When a substitutional bismuth impurity at the zinc site (Bi(Zn)) (site 1 of 3) in Hg2Zn5Te7 (space group I-4m2) (substituted fraction x = 1/10) is calculated with HSE06, the computed widest gap in the density of states around EF is 0.842 eV and the computed energy separation between the highest filled and lowest empty states is 0.000 eV.
When a neutral iodine monovacancy (V(I)) in Li3ClI2 (space group Imm2) (30-site supercell) is calculated with PBEsol, the computed widest gap in the density of states around EF is 2.639 eV and the computed energy separation between the highest filled and lowest empty states is 0.698 eV.
We ran HSEsol on a substitutional gold impurity at the magnesium site (Au(Mg)) (site 2 of 2) in clinopyroxene MgGeO3 (space group C2/c) (dopant: Au, 25%) and found that its computed widest gap in the density of states around EF is 1.908 eV, its computed energy separation between the highest filled and lowest empty states is 1.908 eV, its M_tot per cell is 1 μB and its maximum local spin moment is 0.588 μB. As measured, undoped MgGeO3 (Pbca) has an optical gap of 5.68 eV (polycrystal, 295 K, diffuse reflectance).
When RbICl (space group P-1) is calculated with HSE06, the computed widest gap in the density of states around EF is 3.004 eV and the computed energy separation between the highest filled and lowest empty states is 3.004 eV.
We ran LDA on InAlPSb (space group Pmc21) and found that its computed widest gap in the density of states around EF is 0.335 eV and its computed energy separation between the highest filled and lowest empty states is 0.335 eV.
When P substituting for S in LiAgAl2S4 (space group I-4) (1 in 16) is calculated with HSE06, the computed widest gap in the density of states around EF is 2.092 eV, the computed energy separation between the highest filled and lowest empty states is 1.366 eV, the M_tot per cell is 1 μB and the maximum local spin moment is 0.385 μB.
We ran DD-r2SCANH on KCuH2 (space group C2/m) and found that its computed widest gap in the density of states around EF is 3.126 eV and its computed energy separation between the highest filled and lowest empty states is 3.126 eV.
We ran mBJ on a substitutional phosphorus impurity at the silicon site (P(Si)) in Na4MgSi2Se6 (space group C2) (substituted fraction x = 1/4) and found that its computed widest gap in the density of states around EF is 1.939 eV and its computed energy separation between the highest filled and lowest empty states is 0.000 eV. Experiment gives undoped Na4MgSi2Se6 (C2) a band gap of 2.85 eV (UV-vis-NIR diffuse reflectance).
We ran LDA on a substitutional oxygen impurity at the sulfur site (O(S)) in a sheet of SnS2 (substituted fraction x = 1/24) and found that its computed widest gap in the density of states around EF is 1.370 eV and its computed energy separation between the highest filled and lowest empty states is 1.370 eV.
We ran HSE06+D3(BJ) on the neutral lithium interstitial (Li(i)) in Hg2TeBr3 (space group P21/c) (24-site supercell) and found that its computed widest gap in the density of states around EF is 1.168 eV, its computed energy separation between the highest filled and lowest empty states is 1.044 eV, its M_tot per cell is 1 μB and its maximum local spin moment is 0.312 μB. Experimentally, undoped Hg2TeBr3 (P21/c) has a band gap of 2.03 eV (optical absorption edge).
When a neutral gallium monovacancy (V(Ga)) (site 1 of 6) in a sheet of Ga6Se5S (36-site supercell) is calculated with r²SCAN, the computed widest gap in the density of states around EF is 1.476 eV and the computed energy separation between the highest filled and lowest empty states is 0.000 eV.
When ZnSnO3 (space group R32) is calculated with B3LYP, the computed widest gap in the density of states around EF is 3.333 eV and the computed energy separation between the highest filled and lowest empty states is 3.333 eV. In experiments on ZnSnO3 (phase not stated), the band gap is 3.5 eV (1e+20 carriers per cm³).
When a substitutional zinc impurity at the aluminum site (Zn(Al)) in Fr2TlAlF6 (space group Fm-3m) (substituted fraction x = 1/4) is calculated with DD-r2SCANH, the computed widest gap in the density of states around EF is 5.590 eV and the maximum local spin moment is 0.112 μB.
When Cd3Zn4S3Te4 (space group R3m) is calculated with CAM-B3LYP, the computed widest gap in the density of states around EF is 3.156 eV and the computed energy separation between the highest filled and lowest empty states is 3.156 eV.
When pyrochlore In2Si2O7 is calculated with vdW-DF-C09, the computed widest gap in the density of states around EF is 1.928 eV and the computed energy separation between the highest filled and lowest empty states is 1.928 eV.
We ran HSE06 on Cd3ZnSe4 (space group P-43m) and found that its computed widest gap in the density of states around EF is 1.663 eV and its computed energy separation between the highest filled and lowest empty states is 1.663 eV.